Task: estimate the mBJ result for LiCuGa2Se4 (I-42m) (+0.5% uniaxial strain along [100]).
Answer: calculated band gap 1.23 eV

Q: What does PBEsol give for Na2SnF6 (P-31m)?
A: The electron effective mass m* is 0.66 m_e.

Task: estimate the LDA result for NbNi2Si2 (I4/mmm, no. 139) (remark: without LO-TO splitting).
Answer: highest-frequency Γ mode without LO–TO splitting 561 1/cm

Q: What does r²SCAN give for CuHg2AlS4 (I-42m, no. 121) (on the lattice of CuHg2AlSe4)?
A: The mean NN distance is 2.453 Å and the average S-site bond length (4 nearest neighbors) is 2.550 Å.

Q: What does PET-MAD-S 1.6 (machine-learned potential) give for hcp Ti (-2.4% biaxial strain in the (10-10) plane)?
A: The volume per atom is 17.1 Å³/atom.
Experimentally, unstrained Ti (P63/mmc) has a volume of 17.66 Å³/atom (diffraction).

Q: What does PET-MAD-S 1.6+D3(BJ) (machine-learned potential) give for Sr2SeH2 (I4/mmm, no. 139)?
A: The volume per atom is 19.8 Å³/atom.

Q: What does PET-OMat-S (machine-learned potential) give for Nb3Mo3N4 (P4mm, no. 99) (remark: without LO-TO splitting)?
A: The highest-frequency Γ mode without LO–TO splitting is 609 1/cm.

Q: What does GAM give for InGa2Al3N6 (P3m1, no. 156) (remark: doubtful: it includes the strain energy of another functional's geometry)?
A: The heat of formation is -0.25 eV atom⁻¹.

Task: estimate the PBEsol result for RbKAu2Se2 (P-3m1, no. 164) (remark: without LO-TO splitting).
Answer: highest-frequency Γ mode without LO–TO splitting 129 1/cm

Q: What does HISS give for LaCoPoO6 (P312, no. 149) (+3% biaxial strain in the (0001) plane)?
A: The calculated band gap is 3.28 eV.

Task: estimate the SOGGA result for CaCoCu2 (R3m, no. 160).
Answer: density of states N(E) averaged over approximately EF ± 0.2 eV 0.912 states/eV per atom, average electron speed at the Fermi level 2.419 10⁵ m/s, spin polarization near EF -56.22 % and maximum local spin moment 0.984 μ_B

Task: estimate the HSE06 result for AcHgO6I (P312, no. 149) (+3% biaxial strain in the (0001) plane, other dimensions held).
Answer: calculated Eg (direct) 2.860 eV

Task: estimate the HSE06 result for RbIrF6 (R-3m).
Answer: heat of formation -1.99 eV atom⁻¹

Q: What does PBEsol+D3(BJ) give for K4SiCN4 (C2/m, no. 12)?
A: The heat of formation is -0.54 eV atom⁻¹.

Task: estimate the PBEsol result for Y2ZnGe3 (P-6m2, no. 187).
Answer: volume per atom 19.9 Å³/atom

Q: What does LDA give for ZnGa2SeSTe2 (P1, no. 1) (-3% biaxial strain in the (100) plane)?
A: The E_strained − E_unstrained is 12.08 meV/atom and the direction-averaged in-plane stress σip (positive for tension) is -2.649 GPa.

Task: estimate the rigid-ion Morse (force field) result for Ba4Ge3O10 (I4/mmm, no. 139).
Answer: isotropic shear modulus μ (Hill approximation) 60.25 GPa, polycrystalline Young's modulus (Hill) 158.9 GPa, c11 192.9 GPa, c12 117.9 GPa, c13 117.8 GPa and c33 223.0 GPa

Task: estimate the PBEsol result for NaIn2I3 (Immm, no. 71) (-3% biaxial strain in the (010) plane).
Answer: mean high-frequency relative permittivity 7.048 and n∞ (orientational average) 2.655

Task: estimate the LDA result for Sn2NiF6 (P-3, no. 147) (remark: doubtful: it includes the strain energy of another functional's geometry).
Answer: heat of formation -2.10 eV atom⁻¹

Task: estimate the PET-MAD-S 1.6 (machine-learned potential) result for LaInAl3 (I4mm, no. 107).
Answer: bulk modulus B 74 GPa

Q: What does PBEsol give for W3CrSi2C6 (P3m1, no. 156)?
A: The vt (polycrystal) is 2.664 km/s and the Debye temperature derived from elastic moduli is 395.8 K.

Q: What does PBEsol give for Ta2NbAl9 (Fmmm, no. 69) (remark: without LO-TO splitting)?
A: The highest-frequency Γ mode without LO–TO splitting is 381 1/cm.

Task: estimate the SCAN+rVV10 result for Al3P2As (I-4m2, no. 119).
Answer: directionally averaged hole effective mass (harmonic mean) 0.328 m_e

Task: estimate the rSCAN result for Cu2ZnGeTe2Se2 (P1, no. 1) (remark: doubtful: it includes the strain energy of another functional's geometry).
Answer: heat of formation -0.33 eV atom⁻¹